According to DFT-HSE06, ScZrN2 (P4/mmm, tetragonal) has a calculated band-gap energy of 0.00 eV.
According to evGW0@r²SCAN, MgTiCl6 (P3, trigonal) has a calculated band-gap energy of 4.76 eV.
According to DFT (LDA), Ti9Al3C2N (P-3m1, trigonal) (biaxial ε_∥ = -2.4%, (10-10) plane) has a calculated band-gap energy of 0.00 eV.
According to DFT-HSE06, BaPbTiNbO6 (I4/mmm) (at 1.5 GPa) has a calculated band-gap energy of 0.00 eV.
According to DFT (LDA), BaNiCu2 (R3m, rhombohedral) has a calculated band-gap energy of 0.00 eV.
At the DFT-HSE06 level, Sn3CGe2 (P-4m2, tetragonal) shows a calculated band-gap energy of 0.00 eV.
According to DFT-PBEsol, Co4CuIn3 (P4/mmm) has a calculated band-gap energy of 0.00 eV.
According to rev-vdW-DF2, H2Zn2O3 (P-3m1) has a calculated band-gap energy of 1.58 eV.
According to DFT-HSE06, CrWPt6 (P-6m2, hexagonal) has a calculated band-gap energy of 0.00 eV.
According to vdW-DF3-opt1, LaPtAu2 (C2/c) (+1.6% uniaxial strain along [100]) has a calculated band-gap energy of 0.00 eV.
At the AM05 level, Ta4V (I4/m, tetragonal) shows a calculated band-gap energy of 0.00 eV.
At the B3LYP level, LuScO3 (R3m, rhombohedral) (fixed GaScO3 cell) shows a calculated band-gap energy of 5.07 eV.
According to r²SCAN+D3(BJ), In7AlSb8 (Amm2, orthorhombic) has a calculated band-gap energy of 0.35 eV.
At the r²SCAN0 level, Sn4SeS3 (P-1, triclinic) shows a calculated band-gap energy of 1.37 eV. As measured, SnS0.75Se0.25 (alloy, orthorhombic, Pnma) has a smallest direct gap of 1.2 eV (film, UV-Vis transmission).
According to GW (G0W0@PBE), AgF2H (R-3m, rhombohedral) has a calculated band-gap energy of 4.55 eV.
At the DFT-HSE06 level, W2Co2NiRh (C2, monoclinic) (ε_biax = +1.6% in the (001) plane, all other strains zero) shows a calculated band-gap energy of 0.00 eV.
At the DFT-PBEsol level, MgCu2In2S5 (Cc, monoclinic) shows a calculated band-gap energy of 0.17 eV.
At the DFT-r2SCAN level, BeSn2ZnTe4 (C2/m, monoclinic) shows a calculated band-gap energy of 0.00 eV.
According to GW (G0W0@PBEsol), Li2SnF6 (P321, trigonal) (ε_biax = +2% in the (10-10) plane, all other strains zero) has a calculated band-gap energy of 9.60 eV.
According to TASK, Cs2AuH5 (I4mm, tetragonal) (biaxial ε_∥ = -2%, (001) plane) has a calculated band-gap energy of 2.56 eV.
At the DFT-HSE06 level, tetragonal LaVO4 (I41/amd, tetragonal) shows a calculated band-gap energy of 4.55 eV. In experiments on LaVO4 (monoclinic monazite, P21/c), the band gap is 3.5 eV (powder).
At the DFT-HSE06 level, Ba2ZnMg (Imm2, orthorhombic) shows a calculated band-gap energy of 0.00 eV.
According to DFT-HSE06, CsNa2Sb (R3m) has a calculated band-gap energy of 0.66 eV.
At the vdW-DF3-opt2 level, WSSe (P3m1, trigonal) (biaxial ε_∥ = +1.5%, (0001) plane) shows a calculated band-gap energy of 0.42 eV. As measured, WSSe (R3m) has an optical gap of 1.77 eV (film, 1 layer, 295 K, micro-photoluminescence peak).